DFT results

Calculations on BaSrAl₈ (Cmmm, no. 65) with DFT-PBE yield a softest optical mode frequency at q = 0 (negative if unstable) of 64.45 cm-1. With GFN1-xTB (tight binding), we obtain for 2H-SiC (P6₃mc, no. 186) (+2% isotropic strain within the (11-20) plane) a softest optical mode frequency at q = 0 (negative if unstable) of 236.1 cm-1. Calculations on Hg3S2Te (P3m1) with DFT (LDA) yield a softest optical mode frequency at q = 0 (negative if unstable) of 15.80 cm-1. With PET-OMAD-S (machine-learned potential), we obtain for Sn3SeTe2 (P-3m1) a softest optical mode frequency at q = 0 (negative if unstable) of 28.82 cm-1. Calculations on LiBO2 (P21/c) with DFT-PBEsol yield a softest optical mode frequency at q = 0 (negative if unstable) of 101.0 cm-1, a one-third of the trace of the high-frequency dielectric tensor of 2.654 and a long-wavelength refractive index n_∞ averaged over polarisation directions of 1.629. As measured, unstrained BaAl2B2O7 (R32) has an electronic permittivity of 2.46 (in the basal plane, square of the refractive index at the longest measured wavelength). Calculations on BaAl₂B₂O₇ (R32, no. 155) (+1.5% isotropic strain within the (0001) plane) with DFT-PBEsol yield a softest optical mode frequency at q = 0 (negative if unstable) of 43.13 cm-1, a one-third of the trace of the high-frequency dielectric tensor of 2.537, a long-wavelength refractive index n_∞ averaged over polarisation directions of 1.593 and a Δn (n_e − n_o) of -0.101. Calculations on In₃Ga₂AlP₆ (P3m1, no. 156) with DFT-PBEsol yield a softest optical mode frequency at q = 0 (negative if unstable) of 36.87 cm-1. With Tersoff (force field), we obtain for GeSi₂ (Imm2, no. 44) (external pressure of 2 GPa) a softest optical mode frequency at q = 0 (negative if unstable) of 153.2 cm-1.